Computed values

[r²SCAN+rVV10] AuSi (Cmcm), (0 0 1) face: work function Φ = 5.23 eV
[G0W0 with spin-orbit coupling] TiSn7O40S8 (P-1): theoretical band gap = 5.93 eV
[HSE06+D3] Cu2ZnSiSe4 (I-4): theoretical band gap = 2.16 eV [measured: Cu2ZnSiSe4 (orthorhombic, wurtzite-derived, Pmn21): band gap 2.2 eV]
[r²SCAN] Mn7AuN2 (P4/mmm): largest atom-resolved magnetic moment = 4.23 μ_B, saturation magnetization = 1.54 T, absolute value of the spin polarization at EF = 19 %, E(lowest non-FM order) − E(FM) = -129 meV per magnetic atom
[r²SCAN+D4] Ac4N3 (R-3m): elongation of the equilibrium morphology = 1, particle flatness (Wulff model) = 1.24, area fraction of the dominant facet family in the Wulff shape = 31 %, weighted surface energy γ̄ (Wulff shape) = 0.93 J/m2, formation energy E_f of 5 nm NPs = -0.995 eV atom⁻¹, equilibrium crystal shape (ECS) sphericity Ψ = 0.94
[r²SCAN] CoFeSi2 (P2_1), (2 0 -1) face: surface energy γ = 2.37 J/m2
[r²SCAN] AlCa3N3 (P6_3/m): V/N = 16.0 Å³ per atom
[r²SCAN] SnHgS3 (P2_1/m): formation energy per atom = -0.35 eV atom⁻¹
[the study of adsorption in HSE06 (starting from r²SCAN's structures)] rock-salt barium oxide, (1 0 0) face: E_ads(H) from HSE06 = 0.34 eV
[r²SCAN] VUC2 (Pnma), (1 1 1) face: work function Φ = 3.44 eV
[r²SCAN] Nb9ZrBa4O18 (I4/mmm): elongation of the equilibrium morphology = 1, particle flatness (Wulff model) = 1.188, area fraction of the dominant facet family in the Wulff shape = 42 %, weighted surface energy γ̄ (Wulff shape) = 1.36 J/m2, formation energy E_f of 5 nm NPs = -2.734 eV atom⁻¹, equilibrium crystal shape (ECS) sphericity Ψ = 0.87
[r²SCAN+rVV10] VZrO4 (P2/c): energy separation to the next conduction band at the CBM = 0.54 eV, smallest separation ΔE_min to the next band for near-edge hole states = 0.09 eV, effective hole mass mh* along the direction of smallest mass = 1.42 mₑ, mh* along the heaviest direction = 3.59 mₑ, splitting between the spin-up and spin-down valence band maxima = 2.31 eV, VB1–VB2 splitting at the VBM = 0.49 eV
[r²SCAN+rVV10] SnScO2 (R-3m), (0001) face: surface energy γ = 0.64 J/m2
[r²SCAN, against HSE06's band edges] AlGaZnO4 (Imma), Mg_Ga: energy of the defect's acceptor level (E_VBM = 0) = 1.11 eV, deepest defect level measured from the nearest band edge = 1.11 eV
[HSE06] Ca4IrO6 (R-3c): theoretical band gap = 1.31 eV
[r²SCAN+rVV10] C49 TiSi2 (Cmcm): elongation of the equilibrium morphology = 1.04, particle flatness (Wulff model) = 1.05, area fraction of the dominant facet family in the Wulff shape = 24 %, weighted surface energy γ̄ (Wulff shape) = 1.921 J/m2, formation energy E_f of 5 nm NPs = -0.364 eV atom⁻¹, equilibrium crystal shape (ECS) sphericity Ψ = 0.96
[HSE06] SbAs3Te6 (P2_1/m): theoretical minimum direct energy gap = 0.77 eV, theoretical SOC-corrected band gap = 0.54 eV
[PBEsol] rock-salt niobium carbide (Fm-3m), (1 0 0) face: work function Φ = 3.77 eV [measured: NbC (Fm-3m): work function 4.02 eV (298 K)]
[r²SCAN+rVV10] Rb2HgSnTe4 (I-42m): V/N = 36.0 Å³ per atom [measured: volume 35.31 Å³/atom (100 K, diffraction)]
[a hydrogen-like model (on r²SCAN's band mass)] ordered CdTe0.75Se0.25 (Pmm2), I_Te (remark: a hydrogen-like estimate): deepest defect level from the nearest band edge (HSE06) = 0.01 eV, dopant donor ionisation energy from the conduction-band edge calculated with HSE06 = 0.01 eV
[r²SCAN] VSe (P63/mmc): mass per unit volume = 5.86 g/cc, formation energy with respect to competing phases = -107 meV/atom, E_coh per atom = 4.66 eV atom⁻¹
[r²SCAN+rVV10] GaCd3SbTe3 (R3m): theoretical band gap = 0.58 eV
[r²SCAN] niobium monoxide (NbO) (Pm-3m): elongation of the equilibrium morphology = 1, particle flatness (Wulff model) = 1, area fraction of the dominant facet family in the Wulff shape = 65 %, weighted surface energy γ̄ (Wulff shape) = 1.81 J/m2, formation energy E_f of 5 nm NPs = -2.029 eV atom⁻¹, equilibrium crystal shape (ECS) sphericity Ψ = 0.90
[r²SCAN] hexagonal elpasolite AlNaCs2F6 (R-3m): modulus of elasticity in shear = 21 GPa, Young's modulus E = 54 GPa